First-principles data

| compound | symmetry | system | experiment | functional | remark | result |
|---|---|---|---|---|---|---|
| GeSiP₂ | Cm | 2D slab, 1 ML | - | LDA | doubtful: it includes the strain energy of another functional's geometry | formation energy -0.01 eV per atom |
| Hg₅Se₂Te₃(100) surface | Imm2 | t_film = 9.2 Å | - | revPBE+D3 | - | electron affinity 4.01 eV |
| BAs | P3m1 | sheet, 3 layers | bulk BAs (F-43m): smallest direct gap 4.12 eV (298 K, ellipsometry) | HSE06@PBE | - | calculated smallest direct gap 1.012 eV |
| MnPS₃ | - | neutral point defect V_Mn in a sheet, 30-atom supercell | - | PBEsol | not the ground state | net spin moment of the cell 23 μB; largest spin moment on one atom 4.103 μB |
| NbWCN | P3m1 | (11-20) surface, 7.3 Å film | - | LDA | doubtful: it includes the strain energy of another functional's geometry | surface energy 3.84 J/m² |
| ReW₂(001) surface | Fmmm | t_film = 13.3 Å | - | PBEsol | - | mean distance to the nearest neighbour 2.661 Å; distance between the film's outermost nuclei 10.92 Å; shortest distance between two atoms 2.635 Å |
| TiO2 | C2221 | neutral Ti vacancy, 36-atom cell | - | r2SCAN | - | net spin moment of the cell 2 μB; largest spin moment on one atom 0.741 μB |
| ZrGeO₄ | I4̄m2 | - | ZrGeO4 (I41/a): volume 10.41 Å³/atom (diffraction) | rigid-ion Morse (force field) | doubtful: it relaxed to a cell whose proportions differ from the given one's by over 8% | volume 12.3 Å³ per atom |
| Mo₃WSTe₇ | Pm | point defect Cl_S, substituted fraction x = 1/4 | - | LDA | - | density of states within about 0.4 eV of the Fermi level 0.352 states/eV per atom |
| Nb | Im-3m | neutral Nb vacancy, 32-atom cell | - | PBE | - | mean outward shift of the defect site's first shell of neighbours -0.138 Å; largest shift of a host atom 0.138 Å |
| IrTaTe₄ | - | point defect Nb_Ta in a sheet, doped with 25% niobium | - | HSE06 | - | ionization potential 4.64 eV |
| ScNi2 | Fd-3m | Cu substituting for Ni, 1 in 16 | - | PBEsol | - | density of states within about 0.4 eV of the Fermi level 0.756 states/eV per atom |
| CoFe | Pm-3m | neutral Fe-on-Co antisite, 32-atom cell | - | PBEsol | - | mean outward shift of the defect site's first shell of neighbours -0.002 Å; largest shift of a host atom 0.005 Å |
| rock-salt ZrC | Fm-3m | neutral Zr vacancy, 32-atom cell, C-rich | - | PBE | - | formation energy 7.10 eV |
| Cu₅Lu | I4̄m2 | at a (001) biaxial strain of -2% | - | WC | - | density of states within about 0.4 eV of the Fermi level 0.461 states/eV per atom |
| Ti₃ZrO₈ | Cm | neutral point defect Oᵢ, relative to the pure elements, supercell of 36 atoms | - | MACE-MPA-0+D3(BJ) (machine-learned potential) | - | formation energy 0.80 eV |
| BiScSb₂Te₆ | - | neutral point defect V_Te (site 2 of 6) in a sheet, 20-atom supercell | - | PBE | - | calculated widest gap near the Fermi level 0.253 eV; calculated gap between filled and empty levels 0.253 eV |
| Na3N | P6/mmm | - | Na3N (Pm-3m): volume 26.37 Å³/atom (293 K, diffraction) | PBEsol | - | volume 20.0 Å³ per atom |
| macedonite (TiPbO₃) | - | point defect F_O (next to 2 Ti), substituted fraction x = 1/18 | - | LDA | doubtful | net spin moment of the cell 0.333 μB; largest spin moment on one atom 0.090 μB |
| ZnCdSe₂(112̄0) surface | P3m1 | t_film = 8.3 Å | - | PBEsol | - | ionization potential 5.84 eV |
| CaBa₂F₆(112̄0) surface | P3̄m1 | t_film = 6.3 Å | - | WC | doubtful | calculated band gap 6.33 eV |
| spinel In₂MgO₄ | Fd3̄m | - | - | PBEsol | doubtful: it includes the strain energy of another functional's geometry | formation energy -1.97 eV per atom |
| wurtzite BeO(112̄0) surface | P6₃mc | t_film = 10.8 Å | - | PW91 | - | ionization potential 7.39 eV |
| ZnLi₂Si₃ | P3m1 | - | - | MACE-MPA-0 (machine-learned potential) | - | shear modulus (Hill average) 28.45 GPa; Young's modulus (Hill average) 75.09 GPa; elastic constant C11 104.8 GPa; elastic constant C12 62.02 GPa; elastic constant C13 44.39 GPa; elastic constant C33 114.2 GPa |
| SnGeSeTe | Pm | - | - | HSE06@PBE | - | calculated smallest direct gap 0.867 eV |
| SbAsI₆ | R3 | 2D slab, 1 ML | - | r2SCAN+rVV10 | - | electron affinity 3.96 eV |
| PdNiGeSi | Pmc21 | (010) surface, 11.9 Å film | - | PBEsol | - | mean distance to the nearest neighbour 2.348 Å; distance between the film's outermost nuclei 10.62 Å; shortest distance between two atoms 2.280 Å |
| ReMoS₄ | Cm | 2D slab, 2-layer slab | - | PBE+D3(BJ) | - | cleavage energy 0.59 J/m² |
| cubic perovskite MoBaO₃ | Pm3̄m | point defect N_O, doped with 4.17% nitrogen | - | rev-vdW-DF2 | - | density of states within about 0.4 eV of the Fermi level 0.365 states/eV per atom |
| WGeSi(110) surface | I4mm | t_film = 6.9 Å | - | PBEsol | - | work function 4.43 eV |
| Sr4Sb4BiP3 | I4mm | - | - | PBEsol | - | formation energy -0.59 eV per atom |
| WSiC2 | P3m1 | P substituting for C (next to 4 Si), 1 in 16 | - | r2SCAN | - | lattice constant a 3.143 Å; lattice constant c 11.15 Å; mean distance from the doped site to its 4 nearest neighbours 2.203 Å; change in volume per atom 3.025 % |